Crystal; Space group; System; Functional; Remark; Computed VBM–CBM gap [eV]; observed
BiIn₂Te₃; P-3m1, No. 164; -; GGA-PBE; -; 0.00; -
layered hexagonal AlN; P63/mmc; (10-10) surface, 5.7 Å film; WC; -; 1.81; bulk AlN (wurtzite, P63mc): band gap = 6.0 eV (300 K)
alpha-Ga2O3; R-3c; (0001) surface, 4.5 Å film; GGA-PBEsol; -; 2.40; bulk Ga2O3 (α, corundum, R-3c): band gap = 5.1 eV
BiGeInTe₄; R3m, No. 160; atomically thin sheet, 1 layer; GGA-PBE; -; 0.46; -
In₂SSe; P-3m1, No. 164; -; PBE0; -; 2.00; -
Li2AgPb; -; (110) film, about 9 Å thick, with Sb for the outermost Pb; DFT-LDA; -; 0.00; -
wurtzite ZnO; P63mc; (10-10) surface, 11.2 Å film; HSE06@PBE; -; 2.56; bulk ZnO (P63mc): band gap = 3.3 eV (298 K)
BaTa₂O₆ (barium metatantalate); Pbam, No. 55; (100) surface, 12.2 Å film; HSE06@PBE; -; 4.56; bulk BaTa2O6 (orthorhombic): band gap = 4.1 eV
TiSi (titanium monosilicide); -; (001)-oriented film, about 10 Å thick; LDA (VWN); -; 0.00; -
WN2; P63/mmc; -; GGA-PBE; -; 1.27; -
F₄MgZn; Cmmm, No. 65; -; HSE06@PBE; -; 7.72; -
SC16 gallium arsenide; -; (110) surface, 4.9 Å film; HSE06 hybrid DFT; doubtful: the cells may differ in a second way, such as a distortion that only some of them made, so their differences needn't come from the stated change; 1.14; GaAs (phase not stated): band gap = 1.5 eV (single crystal, (110) face, n-type, tunneling gap at clean surface region, scanning tunneling spectroscopy)
CuPt-ordered Ga2PAs; R3m; (11-20) surface, 6.0 Å film; r2SCAN meta-GGA; -; 0.62; bulk Ga2PAs (alloy, F-43m): band gap = 2.0 eV (300 K)
MgSe₂Zn; P6₃mc, No. 186; -; DFT-LDA; -; 1.30; -
ZnTa₂O₆ (zinc tantalate); C2, No. 5; (001) surface, 11.7 Å film; HSE06@PBE; -; 5.61; bulk ZnTa2O6 (Pbcn): band gap = 4.36 eV
CaB₆ (calcium hexaboride); Pm-3m, No. 221; -; rSCAN; -; 0.00; band gap = 1.0 eV
FHfN; F-43m, No. 216; -; HSE06@PBE; -; 5.52; -
MgNb₂O₆ (magnesium niobate); P-42₁m, No. 113; (100) surface, 9.5 Å film; HSE06@PBE; -; 5.03; bulk MgNb2O6 (Pbcn): optical gap = 4.2 eV (single crystal, 15 K, optical absorption edge)
KO3Br; -; (11-20) film, about 12 Å thick, with S for the outermost O; PBEsol+D3; -; 3.04; -
ScAlO₃ (scandium aluminate); R3c, No. 161; -; GGA-PBE; -; 4.73; -
AlInN₆Sc₄; Pmmn, No. 59; (010) surface, 4.7 Å film; GGA-PBE; -; 0.00; -
SrH2; Fm-3m; (111) surface, 13.5 Å film; WC; -; 1.20; -
Zr3TiSe8; Pmm2; sheet, 2 layers; PBE+D3(BJ); -; 0.24; -
zinc-blende gallium phosphide; -; (110) surface, 9.6 Å film; r2SCAN meta-GGA; -; 1.19; bulk GaP (cubic, F-43m): band gap = 2.26 eV (300 K)